Calculated properties

When Sr₂HfGeO₆ in I4/m is calculated with r²SCAN, the volume per atom is 12 Å³/atom.

We ran r²SCAN+D4 on NOCl₃ in P2₁/m and found that its volume per atom is 26 Å³/atom.

When TlSbTe2 in R-3m is calculated with r²SCAN, the volume per atom is 34 Å³/atom. In experiments on TlSbTe2 (R-3m), the volume is 32.93 Å³/atom (diffraction).

When ZrNbTe in P4/nmm is calculated with r²SCAN+rVV10, the volume per atom is 23 Å³/atom.

When Cs₃MnI₅ in I4/mcm is calculated with r²SCAN+rVV10, the volume per atom is 46 Å³/atom.

When KLi₂Bi in R-3m is calculated with r²SCAN, the volume per atom is 30 Å³/atom.

When Mn₂Fe₂PdZn in Cm is calculated with r²SCAN, the volume per atom is 13 Å³/atom.

When NaNiInF₆ in P321 is calculated with r²SCAN+U, the volume per atom is 13 Å³/atom.

When ThCo2 in Cmmm is calculated with r²SCAN, the volume per atom is 19 Å³/atom.

We ran r²SCAN on BaZrO₃ in Imma and found that its volume per atom is 15 Å³/atom. When BaZrO3 (Pm-3m) is measured, the volume is 14.73 Å³/atom (diffraction).

When CsSnAsSe₃ in R3m is calculated with r²SCAN+rVV10, the volume per atom is 33 Å³/atom.

We ran r²SCAN on V(OH)F in Pmn2₁ and found that its volume per atom is 9 Å³/atom.

When Tl₂Ag₃InTe₄ in Pmn2₁ is calculated with PBEsol, the volume per atom is 29 Å³/atom.

When LiCuW₄O₁₂ in Immm is calculated with r²SCAN, the volume per atom is 11 Å³/atom.

We ran PBE on ScBC₅ in Pmc2₁ and found that its volume per atom is 9 Å³/atom.

When MnSbO4 in I41md is calculated with r²SCAN, the volume per atom is 11 Å³/atom.

When BaSrGeO₄ in Pnma is calculated with r²SCAN, the volume per atom is 16 Å³/atom.

We ran r²SCAN+D4 on SbAsO4 in P21/m and found that its volume per atom is 15 Å³/atom. Measurements on it find a volume of 14.65 Å³/atom (diffraction).

We ran r²SCAN on SrPd₃H in P4mm and found that its volume per atom is 15 Å³/atom.

We ran r²SCAN on YIrSi in P-6m2 and found that its volume per atom is 20 Å³/atom.

When Ca₂Fe₂O₅ in Ima2 is calculated with r²SCAN+U, the volume per atom is 12 Å³/atom. In experiments on Ca2Fe2O5 (Pnma), the volume is 12.40 Å³/atom (diffraction).

When Fe(OH)Cl in Cmc2₁ is calculated with r²SCAN+U+rVV10, the volume per atom is 13 Å³/atom.

We ran r²SCAN+U on LiCrO(SO₄) in C2/c and found that its volume per atom is 11 Å³/atom.

When Li₆NCl₃ in R3m is calculated with r²SCANh, the volume per atom is 16 Å³/atom.

We ran PBE on Fe₄BeP in I422 and found that its volume per atom is 11 Å³/atom.

When CaMn₂(OH)₈ in I4₁/a is calculated with r²SCAN+U+rVV10, the volume per atom is 8 Å³/atom.

We ran r²SCAN on K₂Li₂SiO₄ in P-1 and found that its volume per atom is 13 Å³/atom.

We ran r²SCAN on SmPb2Sn in P4/mmm and found that its volume per atom is 28 Å³/atom.

We ran PBEsol on TlPbO(NO2) in C2/m and found that its volume per atom is 18 Å³/atom.

When defect chalcopyrite ZnGa₂Se₄ is calculated with r²SCAN, the volume per atom is 24 Å³/atom.

When MoO₃ in P4/ncc is calculated with r²SCAN+U, the volume per atom is 14 Å³/atom. Experimentally, MoO3 (Pnma) has a volume of 12.69 Å³/atom (diffraction).

We ran PBE on OsPS in P2₁/c and found that its volume per atom is 16 Å³/atom.